Simulation summary

Calculations on the (001) facet of FeB-type BMn (8.1 Å film) with PBEsol yield a net magnetic moment of 0.8 μB per atom.

Calculations on VSnS2Se2 in C2/m with LDA yield a net magnetic moment of 0.1 μB per atom.

With r²SCAN, we obtain for Al8TbY in Imm2 a net magnetic moment of 0.6 μB per atom.

With LDA, we obtain for the (11-20) surface of MnTiSb2 in P-3m1 (8.0 Å film) a net magnetic moment of 1.0 μB per atom.

Calculations on a 2D form of MnP2S6Sn in C2 (2 layers) with rev-vdW-DF2 yield a net magnetic moment of 0.5 μB per atom.

With PW91, we obtain for the (111) surface of Co in Fm-3m (8.0 Å film) a net magnetic moment of 1.6 μB per atom.

Calculations on a slab model of the (110) surface of NiPd (about 8 Å thick ({100} on the underlying cubic axes)) with PBE yield a net magnetic moment of 0.6 μB per atom.

Calculations on BaMn2O6Sr in P-6m2 with LDA+U (remark: not the ground state) yield a net magnetic moment of 0.6 μB per atom.

Calculations on the (11-20) facet of CrNaSe2 in R-3m (7.6 Å film) with revPBE yield a net magnetic moment of 0.8 μB per atom.

Calculations on the (001) surface of bcc Fe in Im-3m (8.5 Å film) with r²SCAN yield a net magnetic moment of 2.8 μB per atom.

Calculations on the (100) facet of CrO4Ta in Cmmm (6.5 Å film) with vdW-DF-C09 yield a net magnetic moment of 0.4 μB per atom.

Calculations on L10 FeNi with PBEsol yield a net magnetic moment of 1.6 μB per atom. Experiment gives Fe0.5Ni0.5 (alloy, Fm-3m) a saturation moment per atom of 1.69 μB (experimental value quoted from Swartzendruber et al.).

With PBEsol, we obtain for the (110) facet of CoFe2Pt in Pmmm (8.5 Å film) a net magnetic moment of 2.0 μB per atom.

With PBEsol, we obtain for the (110) facet of Fe2PdPt in Pmmm (6.5 Å film) a net magnetic moment of 1.7 μB per atom.

With PBE, we obtain for BrMnP in Pca21 (remark: not the ground state) a net magnetic moment of 0.3 μB per atom.

Calculations on BaSrCu4B4O12 in I422 with HSE06 (remark: not the ground state) yield a net magnetic moment of 0.2 μB per atom.

With rVV10, we obtain for a sheet of CoCrS2Br2 in Pmm2 (2 layers) a net magnetic moment of 0.5 μB per atom.

With optB88-vdW, we obtain for the (110) facet of FeNiPt2 in Pmmm (6.5 Å film) a net magnetic moment of 1.1 μB per atom.

With PBEsol, we obtain for the (10-10) facet of CoFe in R-3m (5.7 Å film) (remark: doubtful) a net magnetic moment of 2.2 μB per atom.

With PBEsol, we obtain for the (100) facet of Co3Cu2Ni in C2/m (8.3 Å film) a net magnetic moment of 0.9 μB per atom.

Calculations on the (111) facet of GeMn3 in Pm-3m (4.1 Å film) with PBE yield a net magnetic moment of 0.7 μB per atom.

Calculations on NbO4Ru in Cmmm with PBEsol yield a net magnetic moment of 0.0 μB per atom.

Calculations on the (110) facet of CdSm in Pm-3m (5.5 Å film) with PBEsol yield a net magnetic moment of 3.2 μB per atom.

Calculations on the (101) facet of CsMn2P2 in I4/mmm (7.4 Å film) with PBE yield a net magnetic moment of 1.0 μB per atom.

With AM05, we obtain for As5Fe3NiSb3 in Pm a net magnetic moment of 0.1 μB per atom.

With PBEsol, we obtain for the (110) surface of TiFeSb in F-43m (8.3 Å film) a net magnetic moment of 0.3 μB per atom.

With PBEsol, we obtain for C2Cu3Mn9N in P-3m1 a net magnetic moment of 1.3 μB per atom.

Calculations on a sheet of CdCl2-type CoCl2 in R-3m (2 layers) with PBE+U yield a net magnetic moment of 1.0 μB per atom.

With HSE06, we obtain for the (001) facet of rutile O2V in P42/mnm (5.6 Å film) a net magnetic moment of 0.3 μB per atom.

With revPBE, we obtain for the (110) surface of B2 NiMn in Pm-3m (10.1 Å film) a net magnetic moment of 2.2 μB per atom.

With PBE, we obtain for O8Ta2TiV in Cm a net magnetic moment of 0.2 μB per atom.

With PBE, we obtain for Co2MnMoP2 in Pmn21 a net magnetic moment of 0.5 μB per atom.